DFT results

When Cs2SeCl4Br2 [#139] (-3% biaxial strain in the (001) plane) is calculated with GLLB-SC, the calculated band-gap energy is 3.59 eV.
We ran HSE06 on C15 YbCo2 (+3% biaxial strain in the (001) plane) and found that its calculated band-gap energy is 0.00 eV.
We ran DSH on NaRbSeO4 [#82] and found that its calculated band-gap energy is 9.38 eV.
When CsCuS [Cmcm] (+2.4% uniaxial strain along [010], other dimensions held) is calculated with Hartree-Fock, the calculated band-gap energy is 9.11 eV.
We ran HSE06 on SrOs2O6 [P-31m] and found that its calculated band-gap energy is 0.22 eV.
We ran r²SCAN-L on CdSn2Se2Te [#156] (-1.5% biaxial strain in the (0001) plane) and found that its calculated band-gap energy is 0.00 eV.
When La2ScSi2 [#71] is calculated with r2SCAN, the calculated band-gap energy is 0.00 eV.
When xenon difluoride [#139] (at 2 GPa) is calculated with DSH+SOC, the calculated band-gap energy is 6.38 eV.
We ran DD-r²SCANH on orthorhombic lanthanum yttrium oxide [#62] and found that its calculated band-gap energy is 7.30 eV.
In the lab, GaAl3N4 (alloy, P63mc) shows a band gap of 5.2 eV (film, doped, 295 K, photoluminescence). When GaAl3N4 [C2/m] is calculated with r2SCAN, the calculated band-gap energy is 3.92 eV.
When Ta2TiSi3C6 [#156] (+3.6% shear strain between [0001] and [11-20]) is calculated with HISS, the calculated band-gap energy is 0.00 eV.
When Mg2OsRuO8 [#3] is calculated with HSE06 (remark: doubtful), the calculated band-gap energy is 0.79 eV.
We ran SCAN on 2H delafossite copper aluminum oxide and found that its calculated band-gap energy is 2.21 eV.
We ran PBEsol on Mn2FeC6As6 [#162] (remark: doubtful: the gap is so narrow that the bands may be crossed or inverted) and found that its calculated band-gap energy is 0.07 eV.
When BaCaNb2B8 [#71] is calculated with HSE06, the calculated band-gap energy is 0.00 eV.
When Ga3AlPN3 [#6] (+0.8% uniaxial strain along [100]) is calculated with r²SCAN+D3(BJ), the calculated band-gap energy is 0.20 eV.
We ran HSE06 on MnAg8 [#139] (remark: not the ground state) and found that its calculated band-gap energy is 0.00 eV.
When Mg3Zn2O5 [#166] (at 4 GPa) is calculated with WC, the calculated band-gap energy is 3.02 eV.
When HfVNi2Ge4 [#99] (on the lattice of HfTiNi2Ge4) is calculated with HSE06, the calculated band-gap energy is 0.00 eV.
We ran r²SCANh on MgBeGe2P4 [#82] (-1.2% biaxial strain in the (001) plane) and found that its calculated band-gap energy is 1.95 eV.
We ran GAM on Sr2Ag3In [#8] and found that its calculated band-gap energy is 0.00 eV.
When CaMg2Sb2 [#164] (+3% biaxial strain in the (0001) plane) is calculated with HSE06@PBE, the calculated band-gap energy is 0.99 eV.
When K2SbBr5 [#5] is calculated with HSEsol, the calculated band-gap energy is 2.46 eV.
We ran HSE06 on Sn2GeSTe2 [#8] and found that its calculated band-gap energy is 0.33 eV.